Simulation summary

Q: What does MACE-MPA-0 (machine-learned potential) give for CuPS3 (space group P42/mnm) (at 6 GPa)?
A: The atomic volume is 18.1 Å^3/atom.

Task: estimate the r2SCAN result for A-type Y2O3 (space group P-3m1) (+1.8% [0001]/[11-20] shear strain).
Answer: mean NN distance 2.264 angstrom, d_min(Y–first shell) 2.196 angstrom and longest Y bond length in the first coordination shell 2.593 angstrom

Q: What does HSE06 give for the silver zinc iodide AgZn2I5 (space group P1) (at 4.5 GPa)?
A: The calculated minimum direct band gap is 3.199 eV.

Task: estimate the PBEsol on HSE06 bands with spin–orbit coupling result for the magnesium lead tin sulfide MgPbSnS3 (space group P3m1).
Answer: electron mobility (directional average, 300 K) 78.98 cm² V⁻¹ s⁻¹, 300 K electron mobility parallel to the basal plane 61.17 cm² V⁻¹ s⁻¹, electron mobility along the c axis at room temperature 114.6 cm² V⁻¹ s⁻¹, 300 K hole mobility μ_p, avg. over crystal directions 214.3 cm² V⁻¹ s⁻¹, μ_h,ab (300 K) 184.9 cm² V⁻¹ s⁻¹ and hole mobility parallel to c at room temperature 273.0 cm² V⁻¹ s⁻¹

Task: estimate the PBEsol result for the niobium tungsten ruthenium carbide NbW4RuC6 (space group P-6m2).
Answer: incompressibility 378 GPa

Task: estimate the vdW-DF result for Y4PNS2 (space group P2/m).
Answer: calculated E_gap 0.00 eV

Task: estimate the PBEsol result for NaPSe3 (space group C2/m) (remark: without LO-TO splitting).
Answer: highest phonon wavenumber at q = 0 (without LO–TO splitting) 478 1/cm

Q: What does r2SCAN+SOC give for the barium lanthanum ruthenium oxide Ba2LaRuO6 (space group R-3) (remark: not the ground state)?
A: The total magnetic moment per atom is 0.30 μB per atom.

Task: estimate the r2SCAN+rVV10 result for HfWSe2Te2 (space group P3m1) (constrained to the VWSe2Te2 lattice).
Answer: mean NN distance 2.645 angstrom and mean Hf-site bond distance (CN = 6) 2.735 angstrom

Q: What does HSE06+D3(BJ) give for SiGe3S4Se4 (space group Imm2)?
A: The incompressibility is 21 GPa.

Q: What does r2SCAN+D3(BJ) give for the sodium palladium selenide Na2PdSe2 (space group Cmc21)?
A: The orientationally averaged electronic relative permittivity ε_r,∞ is 7.274 and the polarization-averaged long-wavelength refractive index is 2.697.

Q: What does GW (G0W0@HSE06) give for Zn3CdO2S2 (space group C2) (+1% biaxial strain in the (001) plane)?
A: The calculated minimum direct band gap is 2.556 eV.

Q: What does r2SCAN+rVV10 give for Ba3SrTa2O9 (space group P63/m)?
A: The ΔE_f is -3.33 eV/atom.

As measured, CdGeP2 (I-42d) has a volume of 22.15 Å³/atom (diffraction).
Q: What does MS-B86bl give for chalcopyrite CdGeP2?
A: The atomic volume is 22.8 Å^3/atom.

Q: What does r2SCAN give for BaAgPO4 (space group I-4)?
A: The lowest zone-center optical phonon frequency (negative if imaginary) is -50.18 1/cm, the orientationally averaged electronic relative permittivity ε_r,∞ is 2.709, the polarization-averaged long-wavelength refractive index is 1.646 and the extraordinary minus ordinary refractive index is -0.029.

When Ca2Sn (PbCl2 type, Pnma) is measured, the band gap is 0.9 eV.
Task: estimate the HSE06 result for cubic Ca2Sn.
Answer: calculated minimum direct band gap 1.226 eV